compound & symmetry & system & experiment & theory & result \\
\hline
InAlS₂ (indium aluminum sulfide) & C2/m, #12 & (110) surface plane, 5.1 Å thick layer & - & DFT (LDA) & calculated direct band gap 2.631 eV \\
PbSnPo₂ & R3̄m, #166 & (112̄0) surface plane, 9.2 Å thick layer & - & optB86b-vdW & calculated direct band gap 0.491 eV \\
Na2Tl3Br5 & - & (100) film, about 13 Å thick (on the ordered crystal's own axes), with Ag for the outermost Tl & - & DFT (LDA) & calculated direct band gap 2.605 eV \\
Pb3Se2Te & P-3m1 & - & - & DFT-HSE06 & calculated direct band gap 0.923 eV \\
BaTeSe2 & C2/c & (001) surface, 14.4 Å film & - & DFT-HSE06 & calculated direct band gap 1.256 eV \\
Al₆AsSb₅ & C2, #5 & - & - & HSE12 & calculated direct band gap 1.927 eV; orientationally averaged effective hole mass (harmonic average) 0.211 m₀ \\
InGaSSe & Pmn2₁, #31 & (100) surface plane, 7.8 Å thick layer & - & DFT-HSE06 & calculated direct band gap 1.765 eV \\
HfSn₃S₄Se₄ & Cm, #8 & - & - & HSEsol+SOC & calculated direct band gap 1.228 eV \\
LiYS₂ (lithium yttrium sulfide) & I4₁/amd, #141 & (100) surface plane, 10.8 Å thick layer & - & DFT-PBEsol & calculated direct band gap 1.905 eV \\
Ge₂O₃ & R3̄, #148 & - & - & DFT-HSE06 & calculated direct band gap 4.586 eV; orientationally averaged effective hole mass (harmonic average) 0.640 m₀ \\
RhNbO4 & P2/c & (001) surface, 10.2 Å film & - & DFT-PBEsol & calculated direct band gap 0.568 eV \\
CdHg₃ZnTe₅ (cadmium mercury zinc telluride) & R3m, #160 & (112̄0) surface plane, 4.5 Å thick layer & - & BEEF-vdW & calculated direct band gap 1.492 eV \\
Mg₂ZnS₂Se & Cmc2₁, #36 & (110) surface plane, 6.0 Å thick layer & - & HISS & calculated direct band gap 4.493 eV \\
Cs₂In₂As₂O & C2/m, #12 & - & - & HSE12 & calculated direct band gap 1.899 eV \\
SrTeF₆ & C2/m, #12 & - & - & DFT-HSE06 & calculated direct band gap 5.679 eV \\
α-RuP₄ & P2₁/c, #14 & - & band gap 0.38 eV (r, CdP4 type, powder, 300 to 500 K, thermal gap, twice the resistivity activation energy, resistivity vs temperature) & GW (G0W0 from r2SCAN) & calculated direct band gap 1.390 eV \\
BiSBr & P2₁/m, #11 & sheet, 2 ML & BiSBr (Pnma): smallest direct gap 2.03 eV (film, photothermal deflection spectroscopy) & GLLB-SC & calculated direct band gap 3.373 eV \\
CsYSnCl6 & P312 & (11-20) surface, 7.2 Å film & - & DFT-r2SCAN & calculated direct band gap 4.347 eV \\
ZrMo2Se4Te2 & Cm & sheet, 1 layer & - & HSE06+D3(BJ) & calculated direct band gap 0.599 eV \\
Mg₂Pb₃S₄Se & R3̄m, #166 & (112̄0) surface plane, 4.0 Å thick layer & - & optPBE-vdW & calculated direct band gap 2.489 eV \\
BaGeAs₂ & I4̄2d, #122 & (110) surface plane, 10.5 Å thick layer & - & DFT-HSE06 & calculated direct band gap 1.753 eV \\
Ca2ZrO4 & Pbam & (010) surface, 4.9 Å film & - & WC & calculated direct band gap 3.760 eV \\
RaBiO₂I & Cmcm, #63 & (100) surface plane, 6.2 Å thick layer & - & DFT-HSE06 & calculated direct band gap 3.559 eV \\
Pb3SSe2 & P21/m & (010) surface, 8.5 Å film & - & DFT-HSE06 & calculated direct band gap 1.900 eV \\